formula; symmetry; lab value; functional; volume [Å³/atom]
Sr2La2CoW2O12; No. 166; -; r²SCAN+U; 12.7
Ta5Nb2Ni6; No. 166; -; DFT-r2SCAN; 14.3
Pd8BiAs2; P-1; -; DFT-r2SCAN; 16.2
Mg8PtIn5; No. 119; -; DFT-r2SCAN; 22.4
Ca3Pd3Cu2; No. 63; -; DFT-r2SCAN; 20.2
K(H2)(SH); Pmc21; -; r²SCAN+rVV10; 19.3
Tl2Zn(H2P2O7)2·2H2O; No. 2; -; DFT-r2SCAN; 11.9
Ca2RhIr4B4; No. 69; -; DFT-r2SCAN; 13.8
LiZrNiAl; F-43m; -; DFT-r2SCAN; 14.4
YNiSb2; No. 129; -; DFT-r2SCAN; 22.3
Ba2Pt4AuIn3; No. 115; -; DFT-r2SCAN; 24.1
Ca2IrB10; No. 55; -; DFT-r2SCAN; 10.5
delta-ammonium bromide; -; volume = 10.67 Å³/atom (diffraction); r²SCAN+rVV10; 10.6
KNi2Te3; No. 164; -; r²SCAN+rVV10; 27.2
C6H9IS3; No. 2; volume = 13.87 Å³/atom (200 K, diffraction); r²SCAN+rVV10; 13.4
Ba2CuAg; No. 38; -; DFT-r2SCAN; 34.7